First-principles data

At the rSCAN level, Y₅Ge₃ (P6₃/mcm) shows a DOS near E_F (about ±0.4 eV) of 0.537 states/eV per atom.
According to DFT-r2SCAN, Fe₅Co₃Ni₆ (Cm) has a DOS near E_F (about ±0.4 eV) of 0.797 states/eV per atom, a spin polarisation of the electronic states near the Fermi level of -65.32 % and a largest local magnetic moment (spin contribution) of 2.855 Bohr magnetons.
At the DFT-r2SCAN level, Ti3GeN2 (P63/mmc) (-2.25% biaxial strain in the (11-20) plane, other dimensions held) shows a DOS near E_F (about ±0.4 eV) of 0.410 states/eV per atom, an elastic strain energy of 20.14 meV/atom and a mean biaxial stress (tension positive) of -12.88 GPa.
According to DFT-r2SCAN, Nb₆Cu₇ (R-3m) (using the Nb₆Pt₇ cell parameters) has a DOS near E_F (about ±0.4 eV) of 0.905 states/eV per atom, a spin polarisation of the electronic states near the Fermi level of -8.72 % and a largest local magnetic moment (spin contribution) of 0.980 Bohr magnetons.
At the DFT-PBEsol level, Mo₄Rh₈Co₃Ni (Cm) ((010) plane strained biaxially by +1%) shows a DOS near E_F (about ±0.4 eV) of 0.841 states/eV per atom, a spin polarisation of the electronic states near the Fermi level of -3.52 %, a largest local magnetic moment (spin contribution) of 0.747 Bohr magnetons, an elastic strain energy of 4.180 meV/atom and a mean biaxial stress (tension positive) of 5.066 GPa.
At the DFT-PBEsol level, Ru₃PtNi₂ (Pmma) (using the Fe₃PtNi₂ cell parameters) shows a DOS near E_F (about ±0.4 eV) of 1.285 states/eV per atom.
At the r2SCAN+D3(BJ) level, ZrSnPtSe₃Te₃ (Cm) ((100) plane strained biaxially by +1.6%) shows a DOS near E_F (about ±0.4 eV) of 0.194 states/eV per atom, an elastic strain energy of 4.626 meV/atom and a mean biaxial stress (tension positive) of 1.734 GPa.
At the DFT-PBEsol level, Co4AsP3Se4 (Cm) shows a DOS near E_F (about ±0.4 eV) of 0.184 states/eV per atom.
At the r2SCAN+D3(BJ) level, Zr₄In₂AlGa (Cmmm) ((001) plane strained biaxially by +2%) shows a DOS near E_F (about ±0.4 eV) of 0.611 states/eV per atom, an elastic strain energy of 11.23 meV/atom and a mean biaxial stress (tension positive) of 4.209 GPa.
At the BEEF-vdW level, W₅MoN₆ (P3m1) shows a DOS near E_F (about ±0.4 eV) of 0.699 states/eV per atom.
At the DFT-r2SCAN level, Zr₈In₄Cd₃Ga (I4/mmm) (-0.5% uniaxial strain parallel to [001]) shows a DOS near E_F (about ±0.4 eV) of 0.689 states/eV per atom, an elastic strain energy of 0.123 meV/atom and a uniaxial tensile stress (negative in compression) of -0.401 GPa.
According to DFT-PBEsol, Mn₇Pd₉ (I4/mmm) ((110) plane strained biaxially by +1.2%) (remark: not the ground state) has a DOS near E_F (about ±0.4 eV) of 0.485 states/eV per atom, a spin polarisation of the electronic states near the Fermi level of -21.05 %, a largest local magnetic moment (spin contribution) of 3.910 Bohr magnetons, an elastic strain energy of 2.913 meV/atom and a mean biaxial stress (tension positive) of 2.851 GPa.
According to DFT-HSE06, Ti₄Ru₃ (R-3) has a DOS near E_F (about ±0.4 eV) of 0.541 states/eV per atom.
At the DFT-r2SCAN level, MgPd₄O₈ (R-3m) (remark: doubtful: the cells may differ in a second way, such as a distortion that only some of them made, so their differences needn't come from the stated change) shows a DOS near E_F (about ±0.4 eV) of 0.610 states/eV per atom.
According to DFT (LDA), C₂₀H₁₂N₄NiS₈ (P-1) (P = 3 GPa) has a DOS near E_F (about ±0.4 eV) of 0.105 states/eV per atom and a largest local magnetic moment (spin contribution) of 0.000 Bohr magnetons.
According to N12, RhIn₂ (Fddd) has a DOS near E_F (about ±0.4 eV) of 0.509 states/eV per atom.
According to rev-vdW-DF2, Nb₃VSe₁₀ (Pm) ((001) plane strained biaxially by +2%) has a DOS near E_F (about ±0.4 eV) of 0.300 states/eV per atom, an elastic strain energy of 5.548 meV/atom and a mean biaxial stress (tension positive) of 1.708 GPa.
At the AM05 level, LaY₃Ag₄O₄ (I4mm) ((100) plane strained biaxially by +1%) shows a DOS near E_F (about ±0.4 eV) of 0.248 states/eV per atom.
At the optB86b-vdW level, URh₂Si₂ (I4/mmm) ((110) plane strained biaxially by +3.6%) shows a DOS near E_F (about ±0.4 eV) of 1.475 states/eV per atom and a largest local magnetic moment (spin contribution) of 1.933 Bohr magnetons. As measured, unstrained URh2Si2 (I4/mmm) has an ordered moment of 1.96 μB (powder, for U, 4.2 K, neutron diffraction).
According to DFT-PBEsol, MgZrNi₂ (P4₂/mmc) has a DOS near E_F (about ±0.4 eV) of 0.744 states/eV per atom.
According to vdW-DF3-opt2, Pb₄Zn₂Se₅Te (P-3m1) has a DOS near E_F (about ±0.4 eV) of 0.096 states/eV per atom.
According to DFT-PBEsol, Zr4VMo5Ir2 (Amm2) (+2.4% shear strain between [100] and [001]) has a DOS near E_F (about ±0.4 eV) of 0.821 states/eV per atom, an elastic strain energy of 2.011 meV/atom and a shear stress τ of 1.570 GPa.
According to DFT-PBEsol, Al₆N₃P₂As (Pmm2) (P = 16 GPa) has a DOS near E_F (about ±0.4 eV) of 0.149 states/eV per atom.
According to DFT-PBEsol, Fe₂TlTe₃ (Cmcm) (parallel magnetic moments) has a DOS near E_F (about ±0.4 eV) of 0.774 states/eV per atom, a spin polarisation of the electronic states near the Fermi level of -7.84 % and a largest local magnetic moment (spin contribution) of 1.728 Bohr magnetons.
According to WC, Hg₅Cd₂Te₇ (R-3m) has a DOS near E_F (about ±0.4 eV) of 0.474 states/eV per atom.
According to r2SCAN+D3(BJ)-ATM, Rh₂ZnPdBi₈ (Fmmm) has a DOS near E_F (about ±0.4 eV) of 0.363 states/eV per atom.
At the DFT-r2SCAN level, MgGeAl2In2Te8 (Cm) shows a DOS near E_F (about ±0.4 eV) of 0.150 states/eV per atom.
At the r2SCAN-L level, Pt₇Co (I4/mmm) (remark: not the ground state) shows a DOS near E_F (about ±0.4 eV) of 1.174 states/eV per atom and a largest local magnetic moment (spin contribution) of 2.164 Bohr magnetons.
At the optPBE-vdW level, Ca₂RuCu₃O₆ (C2/m) shows a DOS near E_F (about ±0.4 eV) of 0.444 states/eV per atom, a spin polarisation of the electronic states near the Fermi level of 4.07 % and a largest local magnetic moment (spin contribution) of 1.757 Bohr magnetons.
At the DFT-PBEsol level, V11Co (Immm) (+1.2% uniaxial strain along [001]) shows a DOS near E_F (about ±0.4 eV) of 1.273 states/eV per atom, an elastic strain energy of 0.701 meV/atom and a uniaxial tensile stress (negative in compression) of 1.144 GPa.
According to DFT-HSE06, BaCa₃Rh₆Cu₂ (R3m) (uniaxial ε_[0001] = -3.6%, ε_⊥ = 0) has a DOS near E_F (about ±0.4 eV) of 0.575 states/eV per atom, an elastic strain energy of 12.63 meV/atom and a uniaxial tensile stress (negative in compression) of -6.579 GPa.
According to LAK, AuSe (C2/c) has a DOS near E_F (about ±0.4 eV) of 0.261 states/eV per atom.